DFT results

According to DFT-r2SCAN, Mo3N4 (space group Pbcn) has a net magnetization of 0.00 μB/atom. At the PBEsol+DMFT at 600 K with a fixed double counting level, N2VZn (space group I-42d) (double counting: fixed, bands: pbesol, kelvin: 600) shows a smaller of the magnetic-ion shares of the valence and conduction band edge states in DMFT, taken as 0 when no gap exists or a wide band sets it of 0.00 %. According to DFT-r2SCAN, Al3CuO6 (space group P2/m) has a ρ_calc of 3.37 g/cm³, an energy above the convex hull of competing phases of 90 meV/atom and an E_coh of 5.72 eV/atom. According to DFT-r2SCAN, CdMoS2 (space group P-6m2) has a formation enthalpy of -0.69 eV/atom. At the DFT-r2SCAN level, Sc2Ta3Ir5 (space group P21/m) shows an atomic volume of 16.3 A^3/atom. According to DFT-r2SCAN, BaSn2 (space group R-3m) has a bulk modulus K of 35 GPa. According to DFT-r2SCAN, Ga3InN4 (space group P63mc) has a net magnetization of 0.00 μB/atom. At the r2SCAN+rVV10 level, Bi2CdInNa (space group P2/m) shows a formation enthalpy of -0.19 eV/atom. At the r2SCAN+U level, spinel Cu2GeO4 (space group I41/amd) shows a net magnetization of 0.00 μB/atom. At the DFT-r2SCAN level, ferrous sulfide (space group Fmmm) shows a maximum local magnetic moment of 3.10 Bohr magnetons, a saturation magnetization of 0.00 T and a ferromagnetic stabilization energy relative to the lowest competing magnetic order of -258 meV per magnetic atom. As measured, FeS (P-62c) has an ordered moment of 3.21 μB (for Fe). According to r2SCAN+rVV10, CrHfNSe2 (space group R-3m) (remark: the magnetic order is undecided) has a maximum local magnetic moment of 2.93 Bohr magnetons, a saturation magnetization of 0.40 T and a ferromagnetic stabilization energy relative to the lowest competing magnetic order of 0.0 meV per magnetic atom. According to DFT-r2SCAN, the (001) face of Ca2Fe3RuSi4 (space group P1) has a γ_surf of 1.43 J/m². According to DFT-r2SCAN, N5PrWZn3 (space group P21) has an atomic volume of 13.6 A^3/atom. At the DFT-r2SCAN level, InLa2Ni2 (space group Pbam) shows a shear modulus of 26 GPa and a Young's modulus E of 69 GPa. According to DFT-r2SCAN, CuNiPd2 (space group I4/mmm) has an atomic volume of 13.1 A^3/atom. At the DFT-r2SCAN level, Fe3SbSn6 (space group C2/m) shows a formation enthalpy of 0.23 eV/atom.